Simulation summary

K5SeCl3 in P-62m was studied in LDA, where its atomic volume equals 39.8 Å³/atom.

PbAs2O6 in P-31m was studied in LDA (remark: doubtful: it includes the strain energy of another functional's geometry), where its ΔH_f equals -1.53 eV per atom.

Ag2NiSn in F-43m (under uniaxial strain of -1.5% in the [001] direction, other dimensions fixed) was studied in PET-MAD-S 1.6 (machine-learned potential), where its E(ε) − E(0) equals 1.359 meV/atom and its longitudinal stress in uniaxial tension (+) or compression (−) equals -1.801 GPa.

Sn3Ge8Si3 in Cm (+1.5% [001] uniaxial strain) was studied in PBE, where its near-Fermi-level density of states (DOS, window half-width ≈ 0.4 eV) equals 0.089 states/eV per atom, its E(ε) − E(0) equals 1.283 meV/atom and its longitudinal stress in uniaxial tension (+) or compression (−) equals 1.110 GPa.

Within rev-vdW-DF2, TaMo3S2Te6 in P-6m2 is found to have a near-Fermi-level density of states (DOS, window half-width ≈ 0.4 eV) of 0.417 states/eV per atom.

Within PBE, TiVO4 in P-421m (+0.5% equibiaxial strain in (001)) is found to have a near-Fermi-level density of states (DOS, window half-width ≈ 0.4 eV) of 0.388 states/eV per atom, an electron spin polarization in an energy window around E_F of 93.41 %, a largest local magnetic moment (spin contribution) of 0.939 Bohr magnetons, an E(ε) − E(0) of 0.587 meV/atom and a mean in-plane stress (negative in compression) of 1.780 GPa.

Within MACE-MPA-0 (machine-learned potential), In2GaAl2P5 in Cm (+0.75% equibiaxial strain in (100)) is found to have an atomic volume of 23.2 Å³/atom.

Within PBE, Cu2Se in Pn-3m is found to have an effective mass of electrons of 0.34 mₑ.

Within SevenNet-0 (machine-learned potential), Pt2Cu3 in P-3m1 is found to have an elastic stiffness c11 of 152.0 GPa, an elastic stiffness c12 of 143.4 GPa, an elastic stiffness c13 of 82.92 GPa, an elastic stiffness c33 of 238.2 GPa and an elastic stiffness c44 of -8.72 GPa.

Within PBE, Ca2SnO4 (dicalcium stannate) in Pbam (-0.5% [001] uniaxial strain) is found to have an atomic volume of 13.4 Å³/atom. In experiments on unstrained Ca2SnO4 (Pbam), the volume is 13.02 Å³/atom (diffraction).

Within PBE, ordered InP0.5As0.5 in P-4m2 is found to have a total energy with respect to the Cm structure of 1.62 meV/atom.

Fe3CoPt3Ni5 in Pmmm was studied in PET-OMat-S (machine-learned potential), where its bulk modulus equals 172 GPa.

PtNiSi2 in Pmn21 (-1.2% equibiaxial strain in (010)) was studied in PBE, where its near-Fermi-level density of states (DOS, window half-width ≈ 0.2 eV) equals 0.285 states/eV per atom, its E(ε) − E(0) equals 3.465 meV/atom and its mean in-plane stress (negative in compression) equals -3.199 GPa.

WMo in Cmmm was studied in LDA, where its near-Fermi-level density of states (DOS, window half-width ≈ 0.2 eV) equals 0.540 states/eV per atom and its mean Fermi velocity ⟨v_F⟩ equals 7.994 10⁵ m/s.

TaW2MoS8 in Pmm2 was studied in rev-vdW-DF2, where its near-Fermi-level density of states (DOS, window half-width ≈ 0.4 eV) equals 0.277 states/eV per atom.

Within MACE-MPA-0 (machine-learned potential), ZrNbF6 in Fm-3m is found to have an atomic volume of 19.2 Å³/atom.

Within vdW-DF-C09, Mo2Rh3 in P-3m1 is found to have a near-Fermi-level density of states (DOS, window half-width ≈ 0.2 eV) of 1.345 states/eV per atom.

Within rSCAN, Sr2ZrTiO6 in Pmm2 is found to have an effective mass of electrons of 1.93 mₑ.

CaCuV4O12 in P-1 (-0.75% equibiaxial strain in (001)) was studied in PET-OMat-S (machine-learned potential), where its atomic volume equals 14.0 Å³/atom.

Within PBE, TaW in Amm2 is found to have a maximum first-shell Ta–neighbour separation r_max of 3.320 Å.

A sheet of GaSbSTe2 was studied in PBE, where its computed E_gap equals 0.32 eV.

Within PET-OMat-S (machine-learned potential), AuNiO2 in P-4m2 is found to have a frequency of the lowest Γ-point optical mode (negative values denote imaginary frequencies) of 27.92 1/cm.

MnBi2Te4 in R-3m (+1.5% biaxial strain in the (0001) plane) was studied in rev-vdW-DF2, where its net magnetization equals 0.71 μ_B/atom.

GeSi2O6 in C2 (+2% biaxial strain in the (001) plane) was studied in rigid-ion Morse (force field), where its E(ε) − E(0) equals 2.453 meV/atom and its mean in-plane stress (negative in compression) equals 1.382 GPa.